DFT results

Within PET-MAD-S 1.6 (machine-learned potential), CdLaMg2P3 (P6_3/mmc) (remark: without LO-TO splitting) is found to have a highest phonon wavenumber at q = 0 (without LO–TO splitting) of 379 1/cm.
Experiment gives unstrained Se (P3221) a highest zone-centre phonon of 237 cm⁻¹ (Raman-active A1 mode). trigonal Se (P3121) (+1.5% uniaxial strain along [1-100], other dimensions held) was studied in MACE-MPA-0+D3(BJ) (machine-learned potential) (remark: without LO-TO splitting), where its highest phonon wavenumber at q = 0 (without LO–TO splitting) equals 208 1/cm.
Within PBEsol, Ta2WVC2 (Pm) (remark: without LO-TO splitting) is found to have a highest phonon wavenumber at q = 0 (without LO–TO splitting) of 736 1/cm.
Within r2SCAN, NiAs-type PtSn (P63/mmc) (remark: without LO-TO splitting) is found to have a highest phonon wavenumber at q = 0 (without LO–TO splitting) of 187 1/cm.
Within HSEsol, InLi3 (Fm-3m) (external pressure of 3 GPa) (remark: without LO-TO splitting) is found to have a highest phonon wavenumber at q = 0 (without LO–TO splitting) of 401 1/cm.
B2 cobalt aluminide ([110]–[001] shear strain: +2.4%) was studied in PBEsol (remark: without LO-TO splitting), where its highest phonon wavenumber at q = 0 (without LO–TO splitting) equals 358 1/cm.
Pb3Sn2SeTe4 (R-3m) (+0.8% biaxial strain in the (11-20) plane) was studied in r2SCAN (remark: without LO-TO splitting), where its highest phonon wavenumber at q = 0 (without LO–TO splitting) equals 135 1/cm.
When Sn (alpha (diamond cubic), Fd-3m) is measured, the highest zone-centre phonon is 196.7 cm⁻¹ (film, 300 K, Raman mapping). Within r2SCAN, alpha-Sn (Fd-3m) (+0.5% biaxial strain in the (110) plane) (remark: without LO-TO splitting) is found to have a highest phonon wavenumber at q = 0 (without LO–TO splitting) of 187 1/cm.